Formula; Symmetry; measured; Method; Result
K3 Na1 Pa2 Te6; C2/m; -; r2SCAN+rVV10; "field gradient Vzz (Na) 0.148 ×10²¹ V/m²; field gradient's asymmetry (Na) 0.31; quadrupole coupling size (Na) 0.373 MHz; highest NQR line (Na) 0.190 MHz"
Y2MgIrO6; R3; -; DFT (r2SCAN); "field gradient Vzz (Mg) 0.40 ×10²¹ V/m²; field gradient's asymmetry (Mg) 0.47; quadrupole coupling size (Mg) 1.94 MHz; highest NQR line (Mg) 0.561 MHz"
Ag1 Br4 Cl1; P1̄; -; r2SCAN+rVV10; "field gradient Vzz (Ag) 1.89 ×10²¹ V/m²; field gradient's asymmetry (Ag) 0.91; field gradient Vzz (Cl) 28.7 ×10²¹ V/m²; field gradient's asymmetry (Cl) 0.58; quadrupole coupling size (Cl) 56.7 MHz; highest NQR line (Cl) 29.9 MHz"
Cu1 La1 Mn1 Se3; P2₁/m; -; DFT (r2SCAN); "field gradient Vzz (La) 6.25 ×10²¹ V/m²; field gradient's asymmetry (La) 0.93; quadrupole coupling size (La) 31.1 MHz; highest NQR line (La) 6.05 MHz; field gradient Vzz (Cu) 1.00 ×10²¹ V/m²; field gradient's asymmetry (Cu) 0.20"
Ag3 Ni1 Y2; Pmm2; -; DFT (r2SCAN); "field gradient Vzz (Ni) 3.81 ×10²¹ V/m²; field gradient's asymmetry (Ni) 0.93; quadrupole coupling size (Ni) 14.9 MHz; highest NQR line (Ni) 8.47 MHz"
Al1 Au1 Cu2 Se4; I4̄2m; -; DFT (r2SCAN); "field gradient Vzz (Cu) -0.37 ×10²¹ V/m²; field gradient's asymmetry (Cu) 0.00; quadrupole coupling size (Cu) 1.96 MHz; highest NQR line (Cu) 0.982 MHz; field gradient Vzz (Al) -0.56 ×10²¹ V/m²; field gradient's asymmetry (Al) 0.00"
Al4 Ga3 V2; C2/m; -; DFT (r2SCAN); "field gradient Vzz (V) -4.01 ×10²¹ V/m²; field gradient's asymmetry (V) 0.15; quadrupole coupling size (V) 5.04 MHz; highest NQR line (V) 1.08 MHz"
BaTeF; C2/m; -; r2SCAN+rVV10; "field gradient Vzz (Ba) 7.65 ×10²¹ V/m²; field gradient's asymmetry (Ba) 0.70; quadrupole coupling size (Ba) 43.6 MHz; highest NQR line (Ba) 23.5 MHz; field gradient Vzz (Te) 84.9 ×10²¹ V/m²; field gradient's asymmetry (Te) 0.12"
As1 Sc6 Se5; C2/m; -; DFT (r2SCAN); "field gradient Vzz (As) -0.25 ×10²¹ V/m²; field gradient's asymmetry (As) 0.55; quadrupole coupling size (As) 1.87 MHz; highest NQR line (As) 0.982 MHz"
Pt1 Sr3 Zn1; P2₁/m; -; DFT (r2SCAN); "field gradient Vzz (Zn) -4.88 ×10²¹ V/m²; field gradient's asymmetry (Zn) 0.05; quadrupole coupling size (Zn) 14.4 MHz; highest NQR line (Zn) 4.31 MHz"
Li3 Pu1 S6 Ti2; C2/m; -; DFT (r2SCAN); "field gradient Vzz (Ti) 4.12 ×10²¹ V/m²; field gradient's asymmetry (Ti) 0.01; quadrupole coupling size (Ti) 24.6 MHz; highest NQR line (Ti) 5.27 MHz"
tantalum(IV) telluride; R3m; -; r2SCAN+rVV10; "field gradient Vzz (Ta) -20.2 ×10²¹ V/m²; field gradient's asymmetry (Ta) 0.05; quadrupole coupling size (Ta) 1549 MHz; highest NQR line (Ta) 332 MHz"
F6 Fe1 Sc1; R3̄; -; r2SCAN+U; "field gradient Vzz (Fe) -0.24 ×10²¹ V/m²; field gradient's asymmetry (Fe) 0.00; field gradient Vzz (Sc) -0.23 ×10²¹ V/m²; field gradient's asymmetry (Sc) 0.00; quadrupole coupling size (Sc) 1.22 MHz; highest NQR line (Sc) 0.261 MHz"
Cr1 Mg30 O32 Zn1; P4/mmm; -; r2SCAN+U; "field gradient Vzz (Zn) -6.30 ×10²¹ V/m²; field gradient's asymmetry (Zn) 0.00; quadrupole coupling size (Zn) 18.6 MHz; highest NQR line (Zn) 5.58 MHz; field gradient Vzz (Cr) -9.69 ×10²¹ V/m²; field gradient's asymmetry (Cr) 0.00"
Ba1 Bi2 Mg1 Sc1; I4̄m2; -; r2SCAN+rVV10; "field gradient Vzz (Ba) -2.56 ×10²¹ V/m²; field gradient's asymmetry (Ba) 0.05; quadrupole coupling size (Ba) 14.6 MHz; highest NQR line (Ba) 7.29 MHz; field gradient Vzz (Sc) 0.32 ×10²¹ V/m²; field gradient's asymmetry (Sc) 0.28"
hcp rhenium; -; quadrupole coupling = 255.48 MHz (for Re, for ¹⁸⁷Re, at 4.2 K, by nuclear acoustic resonance); DFT (r2SCAN); "field gradient Vzz (Re) -6.33 ×10²¹ V/m²; field gradient's asymmetry (Re) 0.00; quadrupole coupling size (Re) 297 MHz; highest NQR line (Re) 89.1 MHz"